[hybrid DFT (HSE06)] V2TaNbAs4Br4, sheet: maximum local spin moment = 1.683 μ_B
[DFT (r2SCAN)] ordered TiS₁.₅Se₀.₅ [Cm, no. 8], free-standing 2D crystal, 2-layer slab (remark: doubtful): IP = 6.43 eV
[PBE+U] yttrium orthovanadate [I4₁/amd, no. 141], cadmium replacing yttrium, 25% Cd doping: maximum local spin moment = 0.126 μ_B
[DFT (PBEsol)] CsNiCl3-type caesium cadmium bromide, (10-10) slab, 19.8 Å thick layer: surface energy γ = 0.08 J/m^2
[DFT (PBE)] TiGeSi [Fdd2], (100) surface, 3.7 Å film: electronic density of states near the Fermi level (within about 0.2 eV) = 0.616 states/eV per atom
[DFT (r2SCAN)] CuBiOTe [P4/nmm, no. 129]: mean atomic volume = 19.5 A^3/atom
[PW91] BiSb3Se2TeS3, sheet (remark: doubtful: it includes the strain energy of another functional's geometry): ΔE_mix vs. isostructural 2D BiSb₃Se₂Te₄ and 2D BiSb₃Se₂S₄ = 3.683 meV/atom
[PBE+D2] TiN [I4/mmm], under +3.6% of biaxial strain in the (001) plane: electronic density of states near the Fermi level (within about 0.4 eV) = 0.465 states/eV per atom
[r²SCAN+D3(BJ)] InGa₄Al₃Sb₄As₄ [Pm, no. 6] (remark: doubtful): electron effective mass m* = 0.14 m₀
[LAK] MnCoF₄ [Cmm2, no. 35], neutral manganese-on-cobalt antisite defect, 24-atom supercell: net spin magnetic moment per cell = 2.001 μ_B, maximum local spin moment = 4.616 μ_B
[rVV10] Hf₂NbN₃ [Immm, no. 71], (001) slab, 19.0 Å thick layer (remark: doubtful: it includes the strain energy of another functional's geometry): surface energy γ = 2.88 J/m^2
[DFT (r2SCAN)] Ta5NbSb2 [P-4m2]: mean atomic volume = 18.4 A^3/atom
[AM05] TaPbSe2 [P-6m2], (11-20) surface, 5.1 Å film (remark: doubtful): electronic density of states near the Fermi level (within about 0.2 eV) = 0.566 states/eV per atom
[RPBE] rocksalt lead(II) selenide [Fm-3m, no. 225], (110) slab, 19.2 Å thick layer (remark: doubtful: it includes the strain energy of another functional's geometry): surface energy γ = 0.23 J/m^2
[DFT (r2SCAN)] tungsten digermanide [Immm, no. 71], tantalum replacing tungsten, +0.8% biaxial strain in the (100) plane, 1/9 doping: electronic density of states near the Fermi level (within about 0.4 eV) = 0.276 states/eV per atom
[DFT (r2SCAN)] YSc₂AlN₄ [Pmm2, no. 25]: direction-averaged hole mass mh (harmonic mean) = 0.351 m₀
[DFT (PBE)] TaTiSi₂ [Pmmm, no. 47]: mean atomic volume = 15.3 A^3/atom
[DFT (PBEsol)] CsK₃Tl₄O₄ [P1, no. 1]: mean atomic volume = 24.5 A^3/atom
[DFT-LDA] ordered Ga₀.₅Al₀.₅N [P3m1, no. 156], (11-20) slab, 9.4 Å thick layer (remark: doubtful: it includes the strain energy of another functional's geometry): surface energy γ = 2.29 J/m^2
[PW91] TiSiN₂O [Cc, no. 9], (010) slab, 5.8 Å thick layer: IP = 5.10 eV
[DFT (PBEsol)] CoNiSi [Pnma, no. 62], (100) slab, 4.9 Å thick layer: E_vac − EF = 4.46 eV
[MACE-MPA-0 (machine-learned potential)] IrNiSi₂ [Pmm2, no. 25]: mean atomic volume = 12.6 A^3/atom
[PBE+D3(BJ)] W2Mo2SeS7 [Cm], neutral S vacancy (site 4 of 7), 24-atom cell, from the pure elements: formation energy = 3.57 eV
[DFT (r2SCAN)] stishovite (SiO2) [P42/mnm], (110) surface, 8.9 Å film: IP = 8.07 eV [measured: SiO2 (amorphous): ionisation energy 9.4 eV]
[DFT (PBE)] K₂Na₅AgSe₄ [Cm, no. 8]: mean Ag–neighbor distance (9 nearest neighbors) = 3.042 Å, mean Na–neighbor distance (9 nearest neighbors) = 3.253 Å
[MACE-MPA-0 (machine-learned potential)] HfO2 [Pca21]: mean atomic volume = 11.2 A^3/atom [measured: HfO2 (P21/c): volume 11.53 Å³/atom (diffraction)]
[DFT (r2SCAN)] 3C-silicon carbide, indium replacing silicon, 1/27 substitution: maximum local spin moment = 0.088 μ_B
[DFT (PBE)] Zr₂RuFeSe₂ [R3m, no. 160], (11-20) slab, 8.4 Å thick layer (remark: doubtful): E_vac − EF = 3.53 eV
[DFT-LDA] Cd₄SO₃ [Pm-3m, no. 221]: formation energy per atom = -1.12 eV/atom
[HSE06@PBE] LaAgF₄ [R-3m, no. 166], (11-20) slab, 4.1 Å thick layer: EA = 2.60 eV
[DFT (PBE)] ZrGeSi [Fdd2, no. 43], (010) slab, 4.6 Å thick layer: surface energy γ = 1.43 J/m^2
[DFT (PBE)] PbSi₃C₂Ge₂ [Pm, no. 6]: electronic density of states near the Fermi level (within about 0.4 eV) = 0.223 states/eV per atom